Calculated properties

r2SCAN gives diopside (CaMgSi2O6) (C2/c) a unit cell dimension a of 9.750 Å, a lattice constant b of 8.896 Å, a c of 5.254 Å and a β of 105.94 °. In experiments on it, a = 9.752, b = 8.926, c = 5.248 Å (powder XRD, on the paper's own axes).
optB88-vdW gives rock-salt EuTe (Fm-3m) a μ_spin(Eu) of 6.84 μB. When it is measured, the ordered moment is 6.94 μB (NaCl type, for Eu, extrapolated to 0 K).
r2SCAN+rVV10 predicts that Cs2Hg3S4 (Ibam, #72) has a unit cell dimension a of 6.252 Å, a lattice constant b of 11.627 Å and a c of 14.379 Å. Measurements on it find a = 6.278, b = 11.601, c = 14.431 Å (293 K, diffraction, on the paper's own axes).
HSE06+D3 gives TiRh (P4/mmm) a ΔHf of -0.9 eV/atom. Experiment gives TiRh (phase not stated) a formation enthalpy of -143 kJ/mol (calorimetry at 1400 K, high-temperature mixing calorimetry).
evGW0 gives NaCl-type SrS (at the r2SCAN+rVV10 geometry) a theoretical minimum direct band gap of 5.14 eV. In the lab, it shows a smallest direct gap of 4.83 eV (NaCl structure, 2 K, at X).
RPBE gives orthorhombic Al2W3O12 a shear modulus of a randomly oriented polycrystal of 39.3 GPa, an isotropic Young's modulus of 99.1 GPa, a ν_iso of 0.261, a c11 of 101 GPa, a c12 of 33.6 GPa and a c13 of 38.3 GPa.
HSE06 predicts that Bi2Ge3O9 (P63/m, #176) has a ΔHf of -1.5 eV/atom.
r2SCAN+D4 predicts that AlB2-type MgB2 (P6/mmm, #191) has an atomic volume of 9 Å3/atom. Experimentally, it has a volume of 9.68 Å³/atom (diffraction).
PBEsol gives scheelite-type SrMoO4 a unit cell dimension a of 5.382 Å and a c of 11.903 Å. In experiments on it, a = 5.39, c = 12.02 Å (tetragonal).
r2SCANh gives 2H-SnS2 (P-3m1, #164) (remark: without LO-TO splitting) a highest Γ-point phonon frequency of 350 1/cm. Experiment gives it a highest zone-centre phonon of 339 cm⁻¹ (single crystal, room-temperature far-infrared reflectivity).
r2SCAN+D4 gives chalcopyrite CuGaSe2 a bulk modulus of 73 GPa. In the lab, CuGaSe2 (I-42d) shows a bulk modulus of 71 GPa (chalcopyrite).
HSE06 predicts that B11 TiAu has a ΔHf of -0.4 eV/atom.
vdW-DF3-opt2 gives HfB2O5 (P21/c, #14) a unit cell dimension a of 4.387 Å, a lattice constant b of 6.920 Å, a c of 8.984 Å and a β of 90.76 °. Experimentally, it has a = 4.384, b = 6.905, c = 8.973 Å (X-ray diffraction, on the paper's own axes).
RPBE gives SmAlO3 (Pnma, #62) a bulk modulus of 168 GPa. Measurements on SmAlO3 (Pnma) find a bulk modulus of 198 GPa (perovskite, isotropic aggregate).
revPBE predicts that YNiAl (P-62m, #189) has an atomic volume of 19 Å3/atom.
RPBE predicts that SrGeO3 (Pm-3m, #221) has a unit cell dimension a of 3.892 Å.